Calculated properties

Q: What does PET-OMAD-S (machine-learned potential) give for MgLa₆Si (space group P4/mmm) (remark: without LO-TO splitting)?
A: The highest optical phonon frequency at Γ is 180 cm^-1.

Task: estimate the PET-OMat-S (machine-learned potential) result for FeCoPtNi (space group Pmmm) (-1.2% biaxial strain in the (010) plane).
Answer: V/N 12.3 A^3/atom

Task: estimate the r2SCAN meta-GGA result for ordered CdS₀.₆Se₀.₂Te₀.₂ (space group Imm2).
Answer: volumetric mass density 5.145 g/cm^3, mean distance to the closest neighbouring atom 2.607 Å, a-axis lattice constant 4.313 Å, b 4.313 Å, c lattice constant 30.01 Å and Cd-site bond length averaged over the 4 nearest neighbours 2.630 Å

Task: estimate the revPBE+D3(BJ) result for AuSb₂ (gold diantimonide) (space group Fm-3m).
Answer: V/N 25.5 A^3/atom
When AuSb2 (Fm-3m) is measured, the volume is 24.57 Å³/atom (diffraction).

Q: What does PET-MAD-S 1.6 (machine-learned potential) give for NaHfAl₄ (space group Pm)?
A: The lowest q = 0 optical phonon frequency ν_opt (minus sign if imaginary) is 70.63 cm^-1.

Task: estimate the DFT-LDA result for ordered MoSe₀.₅Te₁.₅ (space group P-3m1) (P-3m1 order with 20% unlike pairs).
Answer: V/N 23.4 A^3/atom

Q: What does r2SCAN meta-GGA give for NiCuAl₅ (space group Cm)?
A: The E_form is -0.22 eV atom⁻¹.

Task: estimate the DFT-LDA result for CuInGeS₄ (space group I-4) (-2.4% biaxial strain in the (001) plane).
Answer: hole effective mass (harmonic mean over directions) 0.374 m₀, energy difference ΔE with respect to the unstrained lattice 3.597 meV per atom and mean in-plane stress σ∥ (positive = tensile) -1.170 GPa

Task: estimate the rev-vdW-DF2 result for LiAuTaCl₆ (space group R3) (-3% uniaxial strain along [1-100], other dimensions held).
Answer: mean distance to the closest neighbouring atom 2.416 Å, smallest first-neighbour distance of gold 2.456 Å and longest Au bond length in the first coordination shell 2.506 Å

Task: estimate the DFT (PBE) result for zinc-blende aluminium phosphide.
Answer: average high-frequency dielectric constant 8.157, directionally averaged long-wavelength refractive index 2.856 and birefringence Δn (ne − no) 0.000
In experiments on it, the electronic permittivity is 7.6 (zincblende, 300 K) and the refractive index is 3 (zincblende, 300 K).

Task: estimate the WC result for γ-nickel(II) orthosilicate (spins ferromagnetic).
Answer: largest local magnetic moment (spin contribution) 1.561 Bohr magnetons
In experiments on Ni2SiO4 (Pnma), the ordered moment is 2.08 μB (for Ni, the larger of two sites' moments, at 2 K, by neutron diffraction, on a powder).

Task: estimate the MACE-MPA-0 (machine-learned potential) result for ordered Mg₀.₅Cd₀.₅PbO₂ (space group Pm).
Answer: lowest q = 0 optical phonon frequency ν_opt (minus sign if imaginary) 44.70 cm^-1